Crystal; Space group; experiment; Method; Result
β-ZnP2; P21/c; ZnP2 (P41212): refractive index = 3.28 (single crystal, at 632.8 nm, in the basal plane, 293 K); DFT (r2SCAN); "optical dielectric constant 9.07; lattice contribution to the permittivity ε_latt 1.07; index of refraction (n) 3.01; birefringence Δn 0.227; below-gap reflectance 0.251; α_el 10.2 Å³ per formula unit"
CsB3O5; P212121; -; DFT (r2SCAN); "vibrational free energy F_vib at T = 50 K 116 meV atom⁻¹; vibrational free energy F_vib at T = 100 K 113 meV atom⁻¹; vibrational free energy F_vib at T = 200 K 104 meV atom⁻¹; vibrational free energy F_vib at T = 298 K 90 meV atom⁻¹; vibrational free energy F_vib at T = 600 K 19 meV atom⁻¹; vibrational free energy F_vib at T = 1000 K -123 meV atom⁻¹"
alpha-HfNBr; -; -; r²SCAN+rVV10; "mean vibrational wavenumber of the Hf sublattice 154 cm⁻¹; mean vibrational wavenumber of the N sublattice 565 cm⁻¹; mean vibrational wavenumber of the Br sublattice 116 cm⁻¹"
Li2NbF6; P-31m; -; DFT (r2SCAN); magnetization M 0.00 Bohr magnetons per atom